First-principles data

* tetragonal Sn₂Si₃Ge₅ (space group I-4m2): DFT-PBEsol lattice parameter a 4.067 Å, c 28.90 Å, volumetric mass density 4.758 g/cm³, ⟨dNN⟩ 2.462 Å
* rhombohedral TiBiFe₂O₆ (space group R3): DFT-PBEsol (remark: not the ground state) lattice parameter a 5.295 Å, c 14.19 Å, volumetric mass density 6.717 g/cm³, ⟨dNN⟩ 1.979 Å
* CoFe (space group Pm-3m): DFT (LDA) lattice parameter a 2.764 Å, volumetric mass density 9.021 g/cm³, ⟨dNN⟩ 2.394 Å [expt.: a = 2.855 Å (CsCl type (B2)), density = 8.2 g/cm³ (wairauite)]
* rhombohedral MnOsPtGa (space group R3m), uniaxial [0001] strain of +4.5%: DFT-PBE lattice parameter a 4.272 Å, c 11.10 Å, volumetric mass density 14.47 g/cm³, ⟨dNN⟩ 2.630 Å, minimum first-shell distance around Os 2.626 Å, longest center-to-vertex distance in the Os coordination polyhedron 2.801 Å
* high-temperature trivanadium pentoxide, -3% (001) biaxial strain: DFT-PBEsol lattice parameter a 9.674 Å, cell parameter along the b axis 4.769 Å, c 7.162 Å, volumetric mass density 5.014 g/cm³, ⟨dNN⟩ 1.896 Å, minimum first-shell distance around O 1.831 Å [expt.: unstrained V3O5 (low-temperature phase, P2/c): density = 4.72 g/cm³ (298 K, calculated from X-ray cell)]
* wurtzite MgTe (space group P63mc): DFT-PBEsol lattice parameter a 4.562 Å, c 7.415 Å, volumetric mass density 3.775 g/cm³, ⟨dNN⟩ 2.788 Å [expt.: a = 4.54, c = 7.395 Å, density = 3.86 g/cm³ (wurtzite, calculated density)]
* SrZrO3 (space group P4mm), at 3 GPa: DFT-PBE lattice parameter a 4.138 Å, c 4.187 Å, volumetric mass density 5.256 g/cm³, ⟨dNN⟩ 2.182 Å, minimum first-shell distance around O 2.021 Å, longest center-to-vertex distance in the O coordination polyhedron 2.165 Å [expt.: SrZrO3 (Pnma) at ambient pressure: density = 5.48 g/cm³]
* WMoO6 (space group P4cc), -1.6% biaxial strain in the (001) plane: DFT-PBEsol lattice parameter a 5.116 Å, c 8.032 Å, volumetric mass density 5.936 g/cm³, ⟨dNN⟩ 1.807 Å, minimum first-shell distance around W 1.746 Å, longest center-to-vertex distance in the W coordination polyhedron 1.891 Å
* monoclinic MgZn₇O₈ (space group C2/m), -1% (001) biaxial strain: DFT-PBEsol lattice parameter a 9.902 Å, cell parameter along the b axis 2.989 Å, c 10.54 Å, volumetric mass density 6.584 g/cm³, ⟨dNN⟩ 2.111 Å, minimum first-shell distance around Mg 2.092 Å
* tetragonal MgCdSn₂P₄ (space group I-4): DFT-PBEsol lattice parameter a 5.890 Å, c 11.50 Å, volumetric mass density 4.145 g/cm³, ⟨dNN⟩ 2.524 Å
* monoclinic In₃AlGaAs₅ (space group Cm), uniaxial [010] strain of -1%: DFT-PBEsol lattice parameter a 21.72 Å, cell parameter along the b axis 4.140 Å, c 5.949 Å, volumetric mass density 5.265 g/cm³, ⟨dNN⟩ 2.506 Å, minimum first-shell distance around Al 2.453 Å
* cubic TaRu₂ (space group Fd-3m): DFT-PBE lattice parameter a 7.202 Å, volumetric mass density 13.62 g/cm³, ⟨dNN⟩ 2.693 Å
* monoclinic TaPtAs₂Br₂ (space group Pm): PBE+D3(BJ) lattice parameter a 5.914 Å, cell parameter along the b axis 3.260 Å, c 7.461 Å, volumetric mass density 8.508 g/cm³, ⟨dNN⟩ 2.581 Å, angle β between the conventional lattice vectors a and c 111.5 °
* ZrTi7Si8 (space group Pmmm), -1% uniaxial strain along [100]: DFT-PBEsol lattice parameter a 4.117 Å, cell parameter along the b axis 7.352 Å, c 7.645 Å, volumetric mass density 4.671 g/cm³, ⟨dNN⟩ 2.621 Å, minimum first-shell distance around Si 2.590 Å
* monoclinic TiV₃O₈ (space group P2/m): DFT (r2SCAN) lattice parameter a 4.560 Å, cell parameter along the b axis 2.868 Å, c 9.145 Å, volumetric mass density 4.563 g/cm³, ⟨dNN⟩ 1.907 Å, angle β between the conventional lattice vectors a and c 90.37 °
* hexagonal CrNb₃S₆ (space group P6₃22): DFT-PBEsol lattice parameter a 5.711 Å, c 11.89 Å, volumetric mass density 5.175 g/cm³, ⟨dNN⟩ 2.393 Å, minimum first-shell distance around S 2.365 Å, longest center-to-vertex distance in the S coordination polyhedron 2.488 Å [expt.: a = 5.74, c = 12.108 Å (sqrt3 x sqrt3 Cr-intercalated 2H-NbS2, 293 K, single crystal X-ray diffraction)]
* 3R-MoSSe, pressure: 3 GPa: PBE+D3(BJ) lattice parameter a 3.189 Å, c 17.79 Å, volumetric mass density 6.580 g/cm³, ⟨dNN⟩ 2.432 Å, minimum first-shell distance around Se 2.514 Å, longest center-to-vertex distance in the Se coordination polyhedron 2.514 Å
* 2H-SnS2 (space group P-3m1), +1% biaxial strain in the (0001) plane: PBE+D3(BJ) lattice parameter a 3.705 Å, c 5.745 Å, volumetric mass density 4.446 g/cm³, ⟨dNN⟩ 2.593 Å, minimum first-shell distance around S 2.593 Å, longest center-to-vertex distance in the S coordination polyhedron 2.593 Å [expt.: unstrained SnS2 (CdI2 type, P-3m1): a = 3.62, c = 5.85 Å; unstrained SnS2 (berndtite, P-3m1): density = 4.5 g/cm³ (synthetic)]
* TiSiO4 (space group C2), +3% uniaxial strain along [001]: DFT (r2SCAN) lattice parameter a 9.118 Å, cell parameter along the b axis 5.262 Å, c 9.326 Å, volumetric mass density 2.077 g/cm³, ⟨dNN⟩ 1.692 Å, minimum first-shell distance around Si 1.610 Å
* monoclinic W₃MoTe₈ (space group Pm), uniaxial [100] strain of -3%: PBE+D3(BJ) lattice parameter a 6.091 Å, cell parameter along the b axis 3.506 Å, c 13.73 Å, volumetric mass density 9.446 g/cm³, ⟨dNN⟩ 2.737 Å, minimum first-shell distance around Te 2.713 Å
* monoclinic YInN₂ (space group Cm), +1.2% (010) biaxial strain: DFT-PBEsol lattice parameter a 17.44 Å, cell parameter along the b axis 3.372 Å, c 5.916 Å, volumetric mass density 7.045 g/cm³, ⟨dNN⟩ 2.350 Å, minimum first-shell distance around Y 2.360 Å
* rhombohedral Si₅CGe₄ (space group R3m): DFT (r2SCAN) lattice parameter a 3.775 Å, c 46.55 Å, volumetric mass density 3.841 g/cm³, ⟨dNN⟩ 2.267 Å, minimum first-shell distance around C 2.016 Å, longest center-to-vertex distance in the C coordination polyhedron 2.246 Å
* trigonal LiInB₂Si₂ (space group P-3m1), pressure: 3 GPa: DFT-PBE lattice parameter a 3.415 Å, c 8.575 Å, volumetric mass density 3.827 g/cm³, ⟨dNN⟩ 2.276 Å, mean distance d_avg of the 12 nearest atoms from the In site 3.211 Å
* tetragonal lead(IV) sulfide (PbS₂) (space group I4/mcm): DFT (r2SCAN) lattice parameter a 6.151 Å, c 7.550 Å, volumetric mass density 6.309 g/cm³, ⟨dNN⟩ 2.413 Å, minimum first-shell distance around S 2.071 Å, longest center-to-vertex distance in the S coordination polyhedron 2.071 Å